Li2BaSi (Pmmn): theory against experiment

### Volume
| source | value | notes |
|---|---|---|
| expt. | 25.00 Å³/atom | diffraction |
| PET-MAD-S 1.6 (machine-learned potential) | 24.5 Å³/atom | calculated |
| PBE | 24.79 Å³/atom | calculated |
| HSE06 | 24.49 Å³/atom | calculated |
| r2SCAN+rVV10 | 24.45 Å³/atom | calculated |
| MACE-MPA-0 (machine-learned potential) | 24.91 Å³/atom | calculated |
| r²SCAN | 24.75 Å³/atom | calculated |

### Density
| source | value | notes |
|---|---|---|
| expt. | 2.99 g/cm³ | X-ray density |
| r²SCAN | 3.01 g/cm³ | calculated |
| r2SCAN+rVV10 | 3.04 g/cm³ | calculated |
| PBE | 3.002 g/cm³ | calculated |
| HSE06 | 3.04 g/cm³ | calculated |